First-principles data

## SrZn2Si2 (Imm2), (0 1 0) surface, 8.9 Å thick film
LDA results
E_vac − EF: 3.75 eV

## SnGe4C (P3m1), (11-20) surface, 5.8 Å film
r2SCAN results
E_vac − EF: 4.37 eV

## L12 Pd3Fe, (1 1 1) surface, 8.8 Å thick film
PBEsol results
E_vac − EF: 5.10 eV

## Fe3Co (Cmmm), (0 1 0) surface, 4.0 Å thick film
LDA results
E_vac − EF: 4.14 eV

## Mg3Au, (0001) film, about 13 Å thick
PBEsol results
E_vac − EF: 3.35 eV

## LiCrSSe (R3m), (11-20) surface, 5.4 Å thick film
r2SCAN results
E_vac − EF: 4.85 eV

## PdF4 (I41md), (100) surface, 9.9 Å film
PBE results
E_vac − EF: 8.64 eV

## LaB6 (Pm-3m), (1 1 0) surface, 11.7 Å thick film
r2SCAN+D3(BJ) results
E_vac − EF: 4.97 eV
experiment: work function 2.5 eV (single crystal, (110) face, 298 K, clean, photoelectron spectroscopy)

## FeB-type TiSi, (0 0 1) surface, 9.9 Å thick film
PBE results
E_vac − EF: 3.82 eV

## VWSi4 (Cmmm), (0 1 0) surface, 11.7 Å thick film
PBE+rVV10L results
E_vac − EF: 4.40 eV

## MoGaAs (I4mm), (1 0 0) surface, 6.6 Å thick film
r2SCAN results
E_vac − EF: 4.50 eV

## TiTaSi4 (F222), (1 1 0) surface, 8.3 Å thick film
WC results
E_vac − EF: 4.03 eV

## Sc (Fm-3m), (1 1 1) surface, 5.4 Å thick film
LDA results
E_vac − EF: 2.98 eV
experiment: Sc (P63/mmc): work function 3.5 eV

## Li5Al4 (P-3m1), (10-10) surface, 7.7 Å thick film
PBE+D3(BJ) results
E_vac − EF: 3.37 eV

## RuNiAl3 (I4mm), (1 1 0) surface, 8.6 Å thick film
PBEsol results
E_vac − EF: 4.67 eV

## HfTiSi4 (Amm2), (010) surface, 5.4 Å film
AM05 results
E_vac − EF: 4.22 eV